DFT results

Crystal, Space group, Case, Theory, Remark, Theoretical E_gap [eV], experimental value
Al₂InMn, I4/mmm, -, LAK, -, 0.00, -
B2BrI5, Pm, at 2 GPa, B1WC, -, 3.38, -
zinc blende ZnTe, -, strained +1.5% in shear between [110] and [001], HSE, -, 2.18, unstrained ZnTe (F-43m): band gap = 2.26 eV
PbCs₂S₂O₈, R3̄m, -, HSE, -, 5.89, -
K₂CsBr₃, Immm, 2 GPa, HSE, -, 5.78, -
AlGaO2Cl2, Pmm2, -, HSE06+D3, -, 5.94, -
Mo₂SSeTe₂, R3m, "(0001) biaxial strain, ε = -2.4%", revPBE0, -, 1.80, -
Ag3C3N3Te2S, Cm, -, GGA-PBEsol, doubtful: it relaxed to a cell whose proportions differ from the given one's by over 8%, 1.90, -
antiperovskite ZnCu₃N, -, -, HSE03, -, 0.00, -
ZnAu₂SiTe₄, I4̄2m, -, r2SCANh, -, 0.33, -
InLuFr₂I₆, Fm3̄m, -, GGA-PBEsol, -, 2.25, -
RuSrTeO₆, P312, 20 GPa, r2SCAN+D3(BJ), -, 0.29, -
Ru3Al5, P4mm, -, HISS, -, 0.00, -
ScCuCl₄, I4̄, -, GGA-PBEsol, -, 2.35, -
TaAg₃Se₂Te₂, Cmm2, -, r2SCANh, -, 2.04, -
Ge₃SSe₂, C2/c, -, r2SCAN+rVV10, -, 0.00, -
RhCaAs, P6̄m2, -, HSE, -, 0.00, -
MgSrF₄, I4₁/a, -, HSE, -, 9.00, -
GaIn₄P₅, I4̄, -, PBEsol0+SOC, -, 2.26, "Ga0.2In0.8P (alloy, F-43m): band gap = 1.54 eV (single crystal, 300 K, direct, absorption)"
GaInS₂, R3m, "uniaxial ε_[0001] = +1%, ε⊥ = 0", HSE12, -, 2.37, -
SiSe2, I-42d, +2.4% biaxial strain in the (001) plane, HSE03, -, 3.26, unstrained SiSe2 (phase not stated): band gap = 2.4 eV
CdSnSeTe, Pmn2₁, keeping the SnGeSeTe lattice, TASK, -, 1.39, -
In4NP2Bi, Pmm2, -, GGA-PBEsol, -, 0.00, -
ZnCl2, I-42d, -, r²SCAN, -, 4.73, -